DFT results

## MoCu₅ [R-3c]
DFT-r2SCAN results
formation energy: 0.31 eV per atom

## Li₂BiNbO₆ [P4/m], at 16 GPa
DFT-r2SCAN results
change in volume: -8.751 %

## Ga₂AlN₃ [P-3m1], on the lattice of Sc2AlN3
DFT-PBE results
elastic constant C33: 380.5 GPa
elastic constant C44: 56.20 GPa

## Sr₂HfSnO₆ [P4/mmm]
DFT-PBE results
volume: 14.0 Å³ per atom

## SrCdO₂ [P4/mmm]
MACE-MPA-0 (machine-learned potential) results
volume: 15.6 Å³ per atom

## Pt₅PdGe₂Si [Amm2], at 3 GPa
DFT-r2SCAN results
lattice constant a: 3.594 Å
lattice constant b: 11.39 Å
lattice constant c: 6.541 Å
density: 15.57 g/cm³
mean distance to the nearest neighbour: 2.482 Å
shortest distance from Si to its first shell of neighbours: 2.484 Å

## TiMoS4 [P-6m2], on the lattice of ZrMoS4
PBE+D3(BJ) results
mean distance to the nearest neighbour: 2.444 Å
mean distance from the Ti site to its 6 nearest neighbours: 2.441 Å

## zincblende GaAs
DFT-PBE results
remark: without LO-TO splitting
highest zone-center phonon frequency: 252 cm⁻¹
measured: highest zone-centre phonon 269.1 cm⁻¹ (polycrystal, 295 K, micro-Raman)

## zinc-blende CuCl [F-43m], started as zinc blende
PBEsol+D3 results
calculated smallest direct gap: 0.244 eV
measured: band gap 3.4 eV

## ordered In₀.₇₅Al₀.₂₅P₀.₅Sb₀.₅ [R3m], -1% uniaxial strain along [11-20]
SevenNet-l3i5+D3(BJ) (machine-learned potential) results
energy relative to the unstrained cell: 0.496 meV/atom
uniaxial stress, positive in tension: -0.560 GPa

## ordered Ga₀.₅In₀.₅As₀.₅Sb₀.₅ [R3m]
PET-OMAD-S (machine-learned potential) results
lowest optical phonon at the zone centre (negative if imaginary): 39.85 cm⁻¹

## Hf₃Ni₂Si₃ [Cmcm]
DFT-r2SCAN results
remark: doubtful: it includes the strain energy of another functional's geometry
formation energy: -0.91 eV per atom

## ordered CdS₀.₅Te₀.₅ [P3m1], +0.75% biaxial strain in the (0001) plane
PET-OMAD-S (machine-learned potential) results
energy relative to the unstrained cell: 0.761 meV/atom
mean in-plane stress, positive in tension: 0.556 GPa

## HfSSe [P3m1], -1.2% biaxial strain in the (0001) plane
PBE+D3(BJ) results
hole mass (harmonic mean over directions): 0.275 m_e
energy relative to the unstrained cell: 3.807 meV/atom
mean in-plane stress, positive in tension: -1.944 GPa

## ordered GaTe₀.₂₅Se₀.₂₅S₀.₅, two-dimensional (2D) nanosheet
HSE06@PBE results
calculated smallest direct gap: 2.148 eV

## GeSnO₃ [Amm2]
SevenNet-l3i5 (machine-learned potential) results
volume: 14.1 Å³ per atom

## LiAgGa₂ [Fm-3m]
DFT-PBE results
remark: without LO-TO splitting
highest zone-center phonon frequency: 279 cm⁻¹

## Al₃P₂As [Imm2], -1% uniaxial strain along [001]
DFT-PBEsol results
lattice constant a: 3.933 Å
lattice constant b: 11.79 Å
lattice constant c: 5.480 Å
density: 2.847 g/cm³
mean distance to the nearest neighbour: 2.379 Å
shortest distance from As to its first shell of neighbours: 2.437 Å

## CaCu5-type YNi₅
DFT-PBEsol results
formation energy: -0.33 eV per atom
measured: formation enthalpy -204.6 kJ/mol (298 K, experimental value quoted from Pasturel et al.)

## SrScGeH [P3m1], on the lattice of SrAlGeH
DFT-PBEsol results
mean distance to the nearest neighbour: 2.253 Å
mean distance from the Sc site to its first shell of neighbours: 2.030 Å

## K₆ZnTe₄ [P6₃mc], +2% biaxial strain in the (0001) plane
HSE06@PBE results
calculated smallest direct gap: 2.160 eV

## ordered W₀.₅Mo₀.₅S₂, two-dimensional (2D) nanosheet, +2% uniaxial strain in its plane, at right angles to a shortest lattice vector
DFT-PBE results
calculated band gap: 1.74 eV

## BiAs [P6₃mc]
DFT-PBEsol results
density: 7.027 g/cm³
mean distance to the nearest neighbour: 2.787 Å
lattice constant a: 4.979 Å
lattice constant c: 6.250 Å
shortest distance from Bi to another atom: 2.787 Å

## WVSiN [Pmm2]
SevenNet-0 (machine-learned potential) results
bulk modulus: 275 GPa

## SnSi₂CGe₂ [I-4m2], -0.8% biaxial strain in the (001) plane
DFT-PBEsol results
remark: doubtful
density of states within about 0.2 eV of the Fermi level: 0.315 states/eV per atom
energy relative to the unstrained cell: 0.587 meV/atom

## LiAlTi₂O₆ [Pmm2]
DFT-PBEsol results
volume: 13.1 Å³ per atom

## LiLaCdP₂ [Pmmm]
DFT (LDA) results
remark: doubtful
density of states within about 0.2 eV of the Fermi level: 0.223 states/eV per atom

## TaNbP2 [Cm]
DFT (LDA) results
remark: doubtful: it includes the strain energy of another functional's geometry
formation energy: -1.08 eV per atom

## CaCdO₂ [P4/mmm]
DFT-PBE results
lowest optical phonon at the zone centre (negative if imaginary): 128.0 cm⁻¹

## CrAlF₅ [Immm], on the lattice of CrGaF5
DFT-PBEsol results
largest spin moment on one atom: 3.512 μB

## Mn₂Fe₃ [C2/m]
DFT-PBEsol results
density of states at the Fermi level: 1.467 states/eV per atom
spin polarisation near the Fermi level: 60.50 %
largest spin moment on one atom: 2.118 μB

## rock-salt ZrN [Fm-3m]
DFT-PBE results
remark: without LO-TO splitting
highest zone-center phonon frequency: 477 cm⁻¹